Computed values

- La5AgS8 [I-4, no. 82], ε_biax = -0.8% in the (100) plane: r2SCAN calculated E_gap 1.85 eV
- CoAu3C6N6 [P-31m, no. 162]: RS-DDH calculated E_gap 5.02 eV
- ilmenite-type ZnSnO3 [R-3], at 10 GPa: MS2 calculated E_gap 2.02 eV; vs lab value: ZnSnO3 (R-3) at ambient pressure: optical gap 3.7 eV (at an unstated temperature, by optical absorption)
- Mg6TiO8 [Fm-3m, no. 225]: PBEsol calculated E_gap 3.65 eV